fresnoite (TiBa2Si2O8); r2SCAN meta-GGA; electron polaron level depth (E_CBM − ε_pol): 2.46 eV; energy gain on self-trapping of an excess electron: 1.18 eV; energy gain from electron self-localization on a metal or metalloid atom: 1.18 eV
tetragonal YSi2; r2SCAN meta-GGA; cell volume per atom: 19.2 A^3/atom [experiment: YSi2 (P6/mmm): volume = 17.53 Å³/atom (diffraction)]
Si2BP (Pca21, orthorhombic); HSE06 hybrid DFT; calculated smallest direct gap: 0.42 eV
Ni3YGe2 (C2/m, monoclinic); r2SCAN meta-GGA; cell volume per atom: 14.8 A^3/atom
V3Ca7N9 (P21, monoclinic); r2SCAN meta-GGA; cell volume per atom: 14.3 A^3/atom
Ti4YN5 (R-3m, rhombohedral); r2SCAN meta-GGA; ΔHf: -1.87 eV/atom
(001) MgPb2O3 surface (Pnma, orthorhombic); r2SCAN meta-GGA; ionization energy: 4.75 eV
(001) ZnTiHfN surface (Cmcm, orthorhombic); r2SCAN meta-GGA; surface energy: 1.88 J/m^2
Al7SbC32N16H32Br24 (C2); HSE06 hybrid DFT; calculated electronic band gap Eg with SOC included: 2.51 eV
V4KO9 (Pc, monoclinic); the filling of voids (a learned potential's choice of filling); number of Li atoms inserted per formula unit: 1
NaMg4(AsO4)3 (I-42d); r²SCAN+rVV10; cell volume per atom: 11.0 A^3/atom [experiment: volume = 11.18 Å³/atom (293 K, diffraction)]
AlFeSi (I4mm, tetragonal), pair: Al Si; a learned potential, in random cells that it relaxed and DFT didn't; MLIP ordering energy (MLIP-relaxed cells, no DFT relaxation): 23 meV per atom
SnTl4I6 (Pbam, orthorhombic), neutral I-site vacancy; r²SCAN+rVV10; change in total cell magnetization due to one vacancy: 1 Bohr magnetons
ordered AgIn0.5Ga0.5TeSe (C2, monoclinic), neutral Ag-site vacancy, Ag-rich; r2SCAN meta-GGA; defect formation enthalpy ΔHf: 0.63 eV
(010) Sc3SiSe2 surface (Immm, orthorhombic); r2SCAN meta-GGA; r2SCAN molecular adsorption energy of H2: -0.19 eV
HfSrGeO5 (C2/c, monoclinic); r2SCAN meta-GGA; cell volume per atom: 14.0 A^3/atom
Y3Ni4As4 (Immm); r2SCAN meta-GGA; G: 64 GPa; E-modulus: 164 GPa
Co4PrB (P6/mmm, hexagonal); r2SCAN meta-GGA; bulk elastic modulus: 153 GPa
InSiS3 (P-31m, trigonal), scheme: MBD-FI, parts: layers; HSE06+TS (on r²SCAN+rVV10's structures, with its gain from restacking); interlayer binding energy at the HSE06+TS level: 19.8 meV/Å²
(42-1) monoclinic MoGd2O6 surface; r²SCAN+U; H adsorption energy at an anion site: -1.19 eV
Cu3La4O4S4 (I-42m, tetragonal); r2SCAN meta-GGA; G: 40 GPa; E-modulus: 104 GPa
(101) Al3Fe4Si surface (I4/mmm, tetragonal), slab: large; the study of adsorption in BEEF-vdW (on RPBE's structures); σ_BEEF-vdW(ΔE_ads(H)): 0.06 eV; σ_BEEF-vdW(ΔE_ads(Cl)): 0.15 eV; BEEF-vdW ensemble uncertainty in the adsorption energy difference between H and Cl: 0.12 eV
Au4Sr3Si4 (Immm, orthorhombic); r2SCAN meta-GGA; bulk elastic modulus: 79 GPa
Cs2SiP2 (Ibam, orthorhombic); r2SCAN meta-GGA; ρ: 3.53 g/cm³; ΔE vs. competing phases: -119 meV per atom; crystal binding energy relative to isolated atoms: 3.18 eV/atom